Computed values

Crystal; Symmetry; System; Method; Volume per atom [Å3/atom]; experiment
CsNaS; P4/nmm; -; DFT (r2SCAN); 30.3; volume 30.43 Å³/atom (diffraction)
Ag2Mo2O7 (disilver dimolybdate); No. 2; -; DFT (r2SCAN); 13.3; volume 13.37 Å³/atom (diffraction)
Cu3ScSe3 (copper scandium selenide); No. 148; -; DFT (r2SCAN); 18.5; -
CaAg2Al3; P6/mmm; -; DFT (PBEsol); 18.9; -
LaPd2O4 (lanthanum palladium oxide); No. 88; spin polarization neglected; DFT (r2SCAN); 13.0; -
TaNb2W8 intermetallic; No. 12; -; DFT (r2SCAN); 16.4; -
ZnTiNb2O8 (zinc titanium niobium oxide); No. 3; -; hybrid DFT (HSE06); 11.0; -
CrAu4 intermetallic; No. 87; -; DFT (r2SCAN); 17.1; -
Tl7S5 (thallium sulfide); No. 12; -; DFT (r2SCAN); 29.5; -
CaAg2Bi2 intermetallic; No. 63; -; r²SCAN+rVV10; 24.9; -
Sm2Mn12P7 (samarium manganese phosphide); No. 174; -; DFT (r2SCAN); 14.5; -
In12IrV3O28 (indium iridium vanadium oxide); No. 8; -; DFT (r2SCAN); 12.0; -